r2SCAN+D3(BJ) gives rhombohedral ordered AlP0.5As0.5 in R3m, No. 160 an effective mass of electrons of 0.32 m0.
PBE+D3 predicts that InGaS2 in P-6m2 (on the lattice of InGaSe2) has a calculated E_g^dir of 0.375 eV.
PBE+D3 gives orthorhombic Sn3ZnO4 in Pmm2, No. 25 (+1% (001) biaxial strain) a calculated band gap of 0.87 eV.
r2SCAN gives orthorhombic ordered NaTa0.5Nb0.5O3 in Pmm2, No. 25 a cell volume per atom of 12.4 A^3/atom.
RPBE gives cubic C in Fd-3m, No. 227 a cell volume per atom of 5.8 A^3/atom. Experimentally, it has a volume of 5.67 Å³/atom (diffraction).
PET-MAD-S 1.6+D3(BJ) (machine-learned potential) predicts that hexagonal La2SSe2 in P-6m2, No. 187 (-2.4% (10-10) biaxial strain) has a cell volume per atom of 33.4 A^3/atom.
PBE predicts that orthorhombic ordered Fe2Ga0.5Al0.5B2 in Cmmm, No. 65 (NM calculation) has a cell volume per atom of 9.1 A^3/atom.
PBE0@PBE gives Zn2SiO4-II a calculated band gap of 5.25 eV. In experiments on Zn2SiO4 (willemite, R-3), the band gap is 5.4 eV.